Crystal, Symmetry, Case, Method, Remark, Result, experiment
CsMnI3, P6_3/mmc, +3% biaxial strain parallel to (0001), HSE06, -, calculated min. direct gap 3.975 eV; maximum local spin moment 4.521 Bohr magnetons, "unstrained CsMnI3 (P63/mmc): ordered moment 3.7 μB (powder, for Mn, neutron diffraction)"
laurite (RuS2), -, -4.5% uniaxial deformation along [111], r2SCAN, -, calculated min. direct gap 1.042 eV, unstrained RuS2 (Pa-3): smallest direct gap 1.85 eV
HfSiO4, I4_1md, -, HSE06@PBE, -, calculated min. direct gap 5.046 eV, -
TiSnSSe3, P3m1, -, revPBE, doubtful: the gap is so narrow that the bands may be crossed or inverted, calculated min. direct gap 0.266 eV, -
H3ScO3, P2_1/c, -, PW91, -, calculated min. direct gap 5.034 eV, -
HfZr2SiO8, C222, -, HSE06, -, calculated min. direct gap 5.026 eV, -
B1 AlN, -, "+1.2% shear, axes [001] and [110]", HSE06@PBE, -, calculated min. direct gap 7.030 eV, "AlN (F-43m): smallest direct gap 5.93 eV (film, spectroscopic ellipsometry)"
orthorhombic GeS, -, -2% uniaxial deformation along [010], r2SCAN, -, calculated min. direct gap 1.302 eV, "unstrained GeS (Pnma): smallest direct gap 1.7 eV (single crystal, 20 K, photoreflectance)"
Pb3HfTi2O9, Cmmm, pressure: 12 GPa, PBEsol0, -, calculated min. direct gap 3.945 eV, -
ordered Ga0.5Al0.5N, P3m1, +1.6% biaxial strain parallel to (0001), HSE06@PBE, -, calculated min. direct gap 3.816 eV, -
GeSi2O6, C222, "biaxially strained by +3% in the (001) plane, cell otherwise fixed", HSE06@PBE, -, calculated min. direct gap 6.262 eV, -
Pb6SSe2Te3, P3m1, -, GLLB-SC, -, calculated min. direct gap 1.639 eV, -
ScGa3B4O12, R32, using the YGa3B4O12 cell parameters, HSE06, -, calculated min. direct gap 5.476 eV, -
epsilon-FeSi, P2_13, "biaxially strained by +1.6% in the (001) plane, cell otherwise fixed", HSEsol, -, calculated min. direct gap 1.460 eV, "unstrained FeSi (cubic FeSi (B20), P213): smallest direct gap 0.07 eV (single crystal, 7 K, spectroscopic ellipsometry)"
beta-tridymite SiO2, -, -, r2SCAN, -, calculated min. direct gap 6.048 eV, "SiO2 (P42/mnm): optical gap 8.75 eV (single crystal, 290 K, optical absorption threshold)"
ordered Mg0.75Zn0.25O, Imm2, -1% uniaxial deformation along [100], HSE06@PBE, -, calculated min. direct gap 4.305 eV, -
Ba3WS6, Fm-3m, -, HSE06, -, calculated min. direct gap 0.747 eV, -
HfZrSnS6, P3m1, -, GW (G0W0@PBE), -, calculated min. direct gap 2.431 eV, -
Hg6Si2O7, -, "sheet, uniaxial strain of -2.4% parallel to the shortest primitive vector", PBE, -, calculated min. direct gap 2.197 eV, -
rocksalt LiH, -, -1.5% uniaxial deformation along [110], PBE+D3(BJ), -, calculated min. direct gap 2.854 eV, -
SnO2, P6_222, -, PBEsol, -, calculated min. direct gap 1.962 eV, SnO2 (P42/mnm): band gap 3.6 eV (n-type)
Sr3SnSe, P3m1, -, GW (G0W0@PBE), -, calculated min. direct gap 0.967 eV, -
ordered MoSe1.5Te0.5, P3m1, -2.4% uniaxial deformation along [11-20], HSE06, -, calculated min. direct gap 1.651 eV, "MoSe1.5Te0.5 (alloy, P63/mmc): optical gap 1.42 eV (1 layer, photoluminescence peak)"
SnGa2O4, Ama2, -, LDA, -, calculated min. direct gap 3.005 eV, -